[PBEsol] Hf5NiSn3 (space group P6_3/mcm, hexagonal): density = 12.16 g/cm^3, formation energy with respect to competing phases = 23 meV per atom, density of states at the Fermi level = 0.84 per eV per atom
[r2SCAN+rVV10] CoAsS (space group Pmn21): Wulff-averaged surface energy = 1.418 J m-2
[PBEsol] calcium copper titanate (CaCu3Ti4O12) (space group Im-3, cubic): volume per atom = 10.0 Å³/atom [measured: volume 10.15 Å³/atom (diffraction)]
[r2SCAN+rVV10] leiteite (zinc metaarsenite): bulk elastic modulus = 40 GPa
[PBEsol ΔSCF, scaled to measurement] Sr3Al3N5 (space group P-1, triclinic): predicted lowest Ce³⁺ 4f → 5d excitation energy = 2.33 eV
[HSE06] ZrNb(PO4)3 (space group R3c, rhombohedral): volume per atom = 14.8 Å³/atom
[r2SCAN] Nb3Fe8Pt (space group R3m): bulk elastic modulus = 182 GPa
[r2SCAN] Sc2ZrO (space group Cmmm, orthorhombic), (100) surface plane: WF = 3.53 eV